Computed values

Task: estimate the DFT (PBE) result for rhombohedral TaVCSi (R3m) (+1% axial strain in the [0001] direction).
Answer: unit cell dimension a 3.028 angstrom, c 19.67 angstrom, crystal density 8.674 g/cm³, mean nearest-neighbour distance 2.232 angstrom, shortest bond length from C to its first coordination sphere 2.028 angstrom and longest C bond length in the first coordination shell 2.173 angstrom

Task: estimate the PBE+rVV10L result for cubic PbLa3 (Pm-3m).
Answer: computed energy band gap 0.00 eV

Q: What does WC give for trigonal AlGaInN3 (P3m1) (+1.2% axial strain in the [0001] direction)?
A: The computed energy band gap is 0.72 eV.

Q: What does GW (G0W0@PBE) give for rutile TiO2 (P42/mnm)?
A: The computed minimum direct band gap is 3.173 eV.
Measurements on it find a smallest direct gap of 3.2 eV (rutile).

Task: estimate the DFT (PBE) result for hexagonal AlV2Ti2N3 (P63mc) (external pressure of 4 GPa).
Answer: density of states within about 0.4 eV of the Fermi energy 0.564 states/eV per atom

Q: What does DFT-LDA give for MnFe (Pm-3m)?
A: The average volume per atom is 10.3 A^3/atom.

Task: estimate the DFT (r2SCAN) result for orthorhombic Nb3HfN4 (Imm2).
Answer: formation energy per atom -1.49 eV/atom

Q: What does PBE+SOC give for Pd?
A: The density of states within about 0.2 eV of the Fermi energy is 2.062 states/eV per atom and the mean Fermi speed is 2.885 10⁵ m/s.

Q: What does SevenNet-0 (machine-learned potential) give for rhombohedral Zn5CdMg2O8 (R3m) (remark: without LO-TO splitting)?
A: The maximum zone-center phonon frequency (no LO-TO splitting) is 584 cm-1.

Q: What does PET-OMAD-S+D3(BJ) (machine-learned potential) give for trigonal ordered In0.75Ga0.25Se (P3m1) (-1% axial strain in the [0001] direction) (remark: without LO-TO splitting)?
A: The maximum zone-center phonon frequency (no LO-TO splitting) is 262 cm-1.

Q: What does SevenNet-l3i5 (machine-learned potential) give for tetragonal Ru3Co2Si10 (I4/mmm) (remark: doubtful: it relaxed to a cell whose proportions differ from the given one's by over 8%)?
A: The formation energy per atom is -0.43 eV/atom.

Q: What does MS2 give for tetragonal SnHgS2 (P4mm) (remark: doubtful)?
A: The density of states within about 0.2 eV of the Fermi energy is 0.183 states/eV per atom.

Q: What does DFT (r2SCAN) give for orthorhombic ordered Pd2Ge0.5Si0.5 (Pmmn) (external pressure of 4 GPa)?
A: The longest Pd bond length in the first coordination shell is 2.877 angstrom and the volumetric strain is -2.265 %.

Q: What does PET-OMAD-S (machine-learned potential) give for IrO2 (P42/mnm) (+1% uniaxial strain along [001])?
A: The average volume per atom is 10.6 A^3/atom.
In experiments on unstrained IrO2 (P42/mnm), the volume is 10.68 Å³/atom (diffraction).

Q: What does MACE-MPA-0 (machine-learned potential) give for hexagonal CuAuRb6O2 (P-6m2)?
A: The average volume per atom is 36.2 A^3/atom.

Q: What does DFT (PBEsol) give for orthorhombic WHf (Cmmm)?
A: The density of states within about 0.2 eV of the Fermi energy is 1.187 states/eV per atom and the mean Fermi speed is 5.005 10⁵ m/s.